- CsSbB6O12 in R3, No. 146: r²SCAN+rVV10 magnetization M 0.00 μB/atom
- gallium antimonate in P2_12_12, No. 18: a calculation of effective masses (r²SCAN on HSE06's structure, without spin-orbit coupling) hole effective mass in the lightest direction 5.15 m_e, hole effective mass in the heaviest direction 11.73 m_e, splitting between the top two valence bands at the VBM 0.10 eV, smallest splitting between the lowest and next conduction bands near the conduction band minimum 4.24 eV, minimum splitting between the top two valence bands near the VBM 0.00 eV
- SnRhLi2 in F-43m, No. 216: GGA-PBEsol density 6.55 g/cm³, D(EF) 0.45 per eV per atom
- Cu2SrGeS4 in I222, No. 23: r²SCAN average electron effective mass 0.45 m_e
- Nb2BiLaO8 in C2, No. 5: GGA-PBEsol minimum principal strain per unit electric field along the polar axis -16.7 pC/N, highest piezoelectric coupling k² for thickness-shear vibration 13.8 %, largest thin-film transverse piezoelectric coefficient e31,f 2.03 C m⁻², max. harvester FoM e31,f²/ε 13.3 GPa
- YGaS3 in R3m: G0W0 with spin-orbit coupling computed band-gap energy 2.20 eV
- YRuSiF in P4/nmm: GGA-PBE V/N 16.2 Å³ per atom
- Pd6Er2B in Fm-3m, No. 225: PBEsol, Reuss's bound at 300 K bulk modulus in the Reuss approximation at 300 K calculated with the PBEsol functional 154.1 GPa
- MoO3 in P31c: r²SCAN enthalpy of formation -2.06 eV/atom [experiment: MoO3 (Pnma): formation enthalpy -754.3 kJ/mol]
- TiHf7Ba8O24 in C2/m, No. 12: r²SCAN static εr 53.1
- NaGeBr3 in R3c: GGA-PBEsol V/N 29.8 Å³ per atom
- CaCd2P2 in P-3m1: HSE06 with spin-orbit coupling computed band-gap energy 1.63 eV [experiment: band gap 1.58 eV (powder, photoluminescence)]